Ba2HgAs2 (space group Cmc21) | r2SCAN | E_f: -1.09 eV per atom
delafossite AgInO2 (space group R-3m), +1.2% shear strain between [11-20] and [0001] | HSE06 | computed smallest direct gap: 2.521 eV; vs experimental value: unstrained AgInO2 (3-layer polytype, R-3m): smallest direct gap 3.0 eV (powder, diffuse reflectance)
MnCo2Al2Ga2 (space group P-4m2, No. 115) | PET-OMat-S (machine-learned potential) | relative energy vs. P4mm ordering: -0.250 meV atom⁻¹
Pt4SiGe3 (space group R3m, No. 160), cell parameters taken from Sn4SiGe3 | r2SCAN (remark: doubtful: a control may not isolate what it is meant to, or may not be quite as described) | average nearest-neighbor distance ⟨d_NN⟩: 2.567 Å | mean Pt-site bond distance (CN = 4): 2.608 Å
Hf2Sn (space group I4/mmm, No. 139) | HSE06 (remark: without LO-TO splitting) | highest optical phonon frequency at Γ: 159 cm-1
MgCd3S3Se (space group Fmm2, No. 42) | WC (remark: doubtful: it includes the strain energy of another functional's geometry) | E_f: -0.80 eV per atom
Y2Cu2Ge (space group Cmmm, No. 65) | BEEF-vdW | E_f: -0.45 eV per atom
Ru4Pt3 (space group Imm2, No. 44) | PBEsol | average volume per atom: 14.0 Å³ per atom